Computed values

Compound, Space group, System, Functional, Remark, Result, experiment
Nb₂GeSn, P-6m2, -, GGA-PBE, -, formation energy from the elements -0.11 eV/atom, -
CdCo2O4, Pmmn, -, r²SCAN, doubtful, conduction-band effective mass 0.71 m₀, -
Fe₂GaO₄, Imma, +2.4% biaxial strain in the (001) plane, GGA-PBE, -, atomic volume 10.9 Å³/atom, -
PbGeSi₄N₈, F-43m, -, GFN1-xTB (tight binding), -, conduction-band effective mass 0.37 m₀, -
In₃GaSe₃S, P3m1, at 2 GPa, PET-OMAD-S+D3(BJ) (machine-learned potential), -, minimum optical phonon frequency ω_min at the Γ point (imaginary modes negative) 23.58 cm^-1, -
Cd₃Hg₂S₃Se₂, R3m, -, PET-MAD-S 1.6+D3(BJ) (machine-learned potential), -, G_VRH 13.04 GPa; Hill Young's modulus EH 36.30 GPa; elastic modulus C11 78.44 GPa; elastic modulus C12 46.76 GPa; elastic modulus C13 42.46 GPa; elastic modulus C33 82.33 GPa, -
rutile TiO₂, -, "+3% uniaxial strain along [001], other dimensions held", GGA-PBEsol, -, nearest-neighbor distance averaged over all atoms 1.973 Å; distance from titanium to the closest atom in its first coordination shell 1.973 Å; d_max from Ti to its first coordination shell 1.984 Å, -
CoPd₃Fe₂, Amm2, -, GGA-PBEsol, -, D(E) averaged from about 0.2 eV below to about 0.2 eV above EF 0.995 states/eV per atom; spin polarization ratio near the Fermi energy -72.16 %; highest spin moment of any atom 2.846 μ_B, -
Nb₂S₃Se, P3m1, -, rev-vdW-DF2, -, ρ_calc 4.981 g/cm3; nearest-neighbor distance averaged over all atoms 2.498 Å; cell parameter a 3.355 Å; cell parameter along the c axis 12.35 Å; average Nb-site bond length (6 nearest neighbors) 2.510 Å, -
Sc₂InAlO₆, R3, +1% biaxial strain in the (0001) plane, GGA-PBE, -, atomic volume 11.5 Å³/atom, -
beta-HgS, -, -, HSEsol, -, calculated lowest direct band-gap energy E_dir 0.290 eV, "HgS (F-43m): optical gap = 0.54 eV (film, absorption edge from transmission and reflection)"
GeSi₄, C2/m, -, PET-OMat-S (machine-learned potential), -, Debye characteristic temperature from elastic data 527.5 K, -
K₂PtC₂, P-3m1, -, GGA-PBE, without LO-TO splitting, highest optical phonon frequency at Γ 1782 cm^-1, "highest zone-centre phonon = 1840 cm⁻¹ (powder, Raman)"
TiAl2NbCo8, R3m, -, GGA-PBEsol, -, total magnetic moment per atom 0.47 μ_B/atom, -
RbF, F-43m, -, GGA-PBEsol, -, ε(0) 4.0, "RbF (NaCl structure, Fm-3m): static permittivity = 6.5 (300 K, 500 Hz to 20 MHz)"
TlAgI₂, P4/mmm, -, GGA-PBEsol, without LO-TO splitting, highest optical phonon frequency at Γ 105 cm^-1, -
Hf3Si3N8, R-3m, -, GGA-PBE, -, conduction-band effective mass 0.50 m₀, -
ZnO, P42/mnm, at 3 GPa, GGA-PBEsol, -, ΔV/V -2.203 %, -
Sc3FeBC3, Cm, -, GGA-PBE, -, total magnetic moment per atom 0.14 μ_B/atom, -
B2 YAu, Pm-3m, -, PET-OMAD-S (machine-learned potential), -, polycrystalline longitudinal sound velocity 3.563 km s⁻¹; vt (polycrystal) 1.799 km s⁻¹; Debye characteristic temperature from elastic data 213.3 K, -
Bi₂Sc₂Se₃Te₃, Cm, -, PBE+D3(BJ), -, formation energy from the elements -0.75 eV/atom, -
W₂Nb₂SeTe₇, Pm, -, rev-vdW-DF2, -, average Nb-site bond length (8 nearest neighbors) 2.824 Å, -
wurtzite MgO, P6₃mc, -, r2SCAN+D4, -, directionally averaged hole effective mass (harmonic mean) 1.083 m₀, -
SnSi2, Fm-3m, -, GGA-PBEsol, -, calculated band gap Eg 0.00 eV, -
stannite Cu₂HgSnSe₄, I-42m, +0.75% shear strain between [001] and [110], GGA-PBE, -, nearest-neighbor distance averaged over all atoms 2.501 Å; distance from mercury to the closest atom in its first coordination shell 2.721 Å; d_max from Hg to its first coordination shell 2.721 Å, -
wurtzite InSb, P6₃mc, +0.8% biaxial strain in the (0001) plane, GGA-PBE, without LO-TO splitting, highest optical phonon frequency at Γ 162 cm^-1, "unstrained InSb (zincblende, F-43m): highest zone-centre phonon = 179.6 cm⁻¹ (300 K, polarized micro-Raman)"
VCuBr₂F, P2/m, at 5 GPa, DFT-LDA, -, total magnetic moment per atom 0.60 μ_B/atom, -
ScGa₃O₆, Cm, -, MACE-MPA-0 (machine-learned potential), -, atomic volume 10.9 Å³/atom, -
PtSn₄, Ccce, -, TPSS, doubtful: it includes the strain energy of another functional's geometry, formation energy from the elements -0.31 eV/atom, -
Bi₂RuVO₆, P4/mmm, at 4 GPa, r²SCAN, doubtful, total magnetic moment per atom 0.07 μ_B/atom, -
NaAgLu2O4, I-4m2, -, AM05, -, formation energy from the elements -2.50 eV/atom, -
AuS, P63mc, -, GGA-PBEsol, -, cell parameter a 3.812 Å; cell parameter along the c axis 6.765 Å; ρ_calc 8.937 g/cm3, -